Simulation summary

We ran HSE06+D3 on C$_4$H$_{12}$I$_4$N$_2$ (space group P$\bar{1}$, #2) (9 GPa) and found that its longest distance from H to its first shell of neighbours is 1.089 Å and its change in volume is -28.53 %.
We ran DFT (LDA) on PdAu2Zn5 (space group I4/mmm) (at 12 GPa) and found that its density of states within about 0.2 eV of the Fermi level is 0.204 states/eV per atom.
We ran DFT (LDA) on 1T-CrTe2 (space group P-3m1) and found that its net moment is 0.8 μB/atom. In experiments on CrTe2 (P-3m1), the saturation moment per atom is 0.5667 μB.
When Cr2Co3Sn2 (space group R3m) (+1% biaxial strain in the (0001) plane) is calculated with CHGNet 0.3.0 (machine-learned potential), the volume is 15 Å³/atom.
When HgIn$_2$PbI$_3$Cl (space group P$\bar{1}$, #2) (P1 ordering, 47% unlike pairs) is calculated with DFT-HSE06 (remark: doubtful: it includes the strain energy of another functional's geometry), the energy relative to the Cm order with 42% unlike pairs is 7.071 meV/atom.
We ran PET-OMat-S (machine-learned potential) on NbRu2Zn (space group Fm-3m) and found that its longitudinal speed of sound in a polycrystal is 5.373 km/s, its transverse speed of sound in a polycrystal is 2.527 km/s and its elastic Debye temperature is 344.2 K.
When Tl2SnF2Cl4 (space group C2/m) (-2% biaxial strain in the (001) plane) is calculated with TM, the theoretical smallest direct gap is 3.505 eV.
When C$_6$Cl$_4$O$_2$ (space group P2$_1$/c, #14) is calculated with HSE06+D3 (remark: doubtful), the hole mass (harmonic mean over directions) is 2.486 m_e.
We ran r2SCAN+rVV10 on Fe$_5$Si (space group P$\bar{3}$m1, #164) (+0.5% equibiaxial strain in (0001)) (remark: doubtful) and found that its volume is 11 Å³/atom.
We ran rVV10 on C$_6$H$_8$P$_2$O$_4$S (space group P2$_1$/m, #11) and found that its mean electron mass is 2.67 m_e.
When Sn$_3$TaTeSe$_7$ (space group Pm, #6) is calculated with HSE06+D3(BJ), the volume is 25 Å³/atom.
When MgZn$_4$S$_3$Se$_2$ (space group I$\bar{4}$m2, #119) (keeping the CdZn$_4$S$_3$Se$_2$ lattice) is calculated with DFT-PBEsol, the mean distance to the nearest neighbour is 2.389 Å and the mean distance from the Mg site to its 4 nearest neighbours is 2.549 Å.